formula & space group & case & measured & method & remark & result \\
\hline
BaSn2O3 & Imma & holes & - & HSE06 + SOC & - & Seebeck coefficient at 900 K (doping 1e+18 per cm³) 625 μV/K; Seebeck coefficient at 900 K (doping 1e+19 per cm³) 430 μV/K; Seebeck coefficient at 900 K (doping 1e+20 per cm³) 237 μV/K; Seebeck coefficient at 900 K (doping 1e+21 per cm³) 71 μV/K \\
Ba2MgS3 & Pnma & at 600 K & - & r2SCAN+rVV10 & - & frequency below which heat is carried in 100 nm grains (50%) 46 cm-1; frequency below which heat is carried in 100 nm grains (90%) 158 cm-1 \\
rock-salt ErSb & Fm-3m & valence-band holes & - & r2SCAN + SOC & The undoped crystal's own electrons and holes change the coefficient by 10 μV/K or more up to 10²¹ per cm³ at 300 K, up to 10²¹ at 600 K and up to 10²¹ at 900 K, and the second set's often at heavier doping and lower temperature too. Those values, of which some even have their sign reversed, hang on the overlap, and on giving electrons and holes the same relaxation time. r2SCAN can close a real gap. In the DFT code and without spin-orbit coupling, HSE06 gives these bands no gap & Seebeck coefficient at 900 K (doping 1e+18 per cm³) -18 μV/K; Seebeck coefficient at 900 K (doping 1e+19 per cm³) -18 μV/K; Seebeck coefficient at 900 K (doping 1e+20 per cm³) -16 μV/K; Seebeck coefficient at 900 K (doping 1e+21 per cm³) 8 μV/K \\
petedunnite (CaZnSi2O6) & C2/c & - & bulk modulus = 109.6 GPa (single crystal, high-pressure single-crystal X-ray diffraction) & DFT-r2SCAN & - & highest mode slope 5.5 cm-1/GPa; highest mode Gruneisen parameter 0.59; least Gruneisen parameter of modes from 50 cm-1 0.19; bulk modulus 112 GPa \\
AgCuGa2O4 & P-6m2 & - & - & HSE06 + SOC & - & undoped conductivity over relaxation time (a, 900 K) 0.00043 ×10¹⁸ per Ω m s; undoped conductivity over relaxation time (c, 900 K) 0.00047 ×10¹⁸ per Ω m s \\
BaIn2F8 & C2/m & at 300 K & - & DFT-r2SCAN & - & lattice thermal conductivity 3.0 W/(m K); isotopically pure lattice thermal conductivity 3.0 W/(m K); lattice thermal conductivity in 100 nm grains 2.5 W/(m K); lattice thermal diffusivity 1.1 mm²/s; isochoric heat capacity 2.79 MJ/(m³ K); heat capacity weighted anharmonic linewidth percent of frequency 4.5 \\
Ca2SiB2O7 & P-421m & valence-band holes & - & HSE06 + SOC & The holes are so heavy that they may hop rather than move in bands, which the calculation assumes & Seebeck coefficient at 900 K (doping 1e+18 per cm³) 896 μV/K; Seebeck coefficient at 900 K (doping 1e+19 per cm³) 698 μV/K; Seebeck coefficient at 900 K (doping 1e+20 per cm³) 499 μV/K; Seebeck coefficient at 900 K (doping 1e+21 per cm³) 301 μV/K \\
Hf2Au & I4/mmm & - & - & DFT-r2SCAN & - & electron phonon coupling lambda 0.27; three lowest branches share of lambda 72 %; superconducting temperature 0.00 K; superconducting temperature anisotropic 0.00 K; Sommerfeld coefficient with phonon enhancement 2.4 mJ/(K² mol of formula units); states of both spins at Fermi level 0.27 per eV per atom \\